| Formula | Symmetry | Case | experiment | Functional | Remark | Volume [Å³ per atom] |
|---|---|---|---|---|---|---|
| SrRhGa | P4/nmm, tetragonal | - | - | DFT (LDA) | - | 22 |
| C16 NiZr2 | I4/mcm, tetragonal | - | volume 18.47 Å³/atom (diffraction) | DFT-HSE06 | - | 18 |
| BeAl2Te3Se | P1 | +3% uniaxial strain along [100] | - | DFT-r2SCAN | - | 28 |
| LaNbO4 | I41/a | - | LaNbO4 (C2/c): volume 13.95 Å³/atom (diffraction) | DFT-r2SCAN | - | 14 |
| ordered Mg0.5Zn0.5Se0.25Te0.75 | P-4m2, tetragonal | - | - | DFT (LDA) | - | 28 |
| PrMn2SiGe | Cmcm, orthorhombic | - | - | PET-OMat-S (machine-learned potential) | - | 17 |
| Zn2P | Fm-3m | - | - | PET-OMat-S (machine-learned potential) | - | 17 |
| bcc Na | - | under biaxial strain of -1.5% in the (111) plane | unstrained Na (Im-3m): volume 37.98 Å³/atom (78 K, diffraction) | r2SCAN+D3(BJ)-ATM | doubtful: the k-mesh, or the interpolation on it, may be too coarse | 36 |
| Hf2N2Se | Immm, orthorhombic | - | - | DFT (LDA) | - | 17 |
| In2BNP2 | Cm, monoclinic | - | - | DFT-PBEsol | - | 17 |
| Hf6CNO | P312, trigonal | - | - | DFT-PBEsol | - | 15 |
| LaTiNO2 | I212121, orthorhombic | - | - | HISS | - | 12 |
| Ti3Pt2NiGa3 | P-62m, hexagonal | - | - | PET-OMat-S (machine-learned potential) | - | 15 |
| monoclinic Cu2GeS3 | Cc | +0.8% uniaxial strain along [001] | - | HISS | - | 18 |
| TiRuTe | F-43m, cubic | - | - | PET-MAD-S 1.6 (machine-learned potential) | - | 19 |
| cotunnite-type PbBr2 | Pnma, orthorhombic | under 4 GPa pressure | PbBr2 (Pnma) at ambient pressure: volume 30.34 Å³/atom (diffraction) | DFT-PBEsol | - | 27 |
| AlRhF6 | R-3, rhombohedral | uniaxial strain ε = +1.5% along [1-100] | - | DFT-PBEsol | - | 11 |
| ZrIr2Zn | P4/mmm, tetragonal | under biaxial strain of +1.5% in the (110) plane | - | r2SCAN+SOC | - | 16 |
| Ti2ZnN | P63/mmc, hexagonal | under biaxial strain of -1% in the (0001) plane | - | DFT-r2SCAN | - | 13 |
| ordered Sc2Se2Te0.5S0.5 | C2/m, monoclinic | - | - | SevenNet-0 (machine-learned potential) | - | 25 |
| YSc2GaN4 | Pm | - | - | r2SCAN+SOC | - | 14 |
| ZnVGe | P4/nmm, tetragonal | - | - | DFT-HSE06 | - | 15 |
| TaRh2Ni | P4/mmm, tetragonal | - | - | DFT (LDA) | - | 13 |
| TiPt2S3Se3 | P3m1, trigonal | under biaxial strain of -1.5% in the (0001) plane | - | r2SCAN+D3(BJ) | - | 20 |
| Y2SbTe | R-3m, rhombohedral | - | - | DFT-r2SCAN | - | 30 |
| CaMg2La | Fm-3m, cubic | - | - | PET-OMAD-S (machine-learned potential) | - | 30 |
| GaSi5 | P-3m1, trigonal | - | - | DFT (LDA) | - | 15 |
| Ag3NbSe4 | P-43m, cubic | - | - | PET-MAD-S 1.6+D3(BJ) (machine-learned potential) | - | 29 |
| ordered Sn0.5Ge0.5Se2 | C2, monoclinic | uniaxial strain ε = -3% along [100] | - | DFT-PBEsol | - | 28 |
| SrGaAlS4 | P4/nbm, tetragonal | - | - | PET-OMAD-S (machine-learned potential) | - | 23 |
| LiRuCl6 | R-3, rhombohedral | - | - | SevenNet-l3i5 (machine-learned potential) | not the ground state | 23 |
| BaZrO3 | I4/mcm, tetragonal | under biaxial strain of +1.5% in the (001) plane | unstrained BaZrO3 (Pm-3m): volume 14.73 Å³/atom (diffraction) | rVV10 | doubtful | 16 |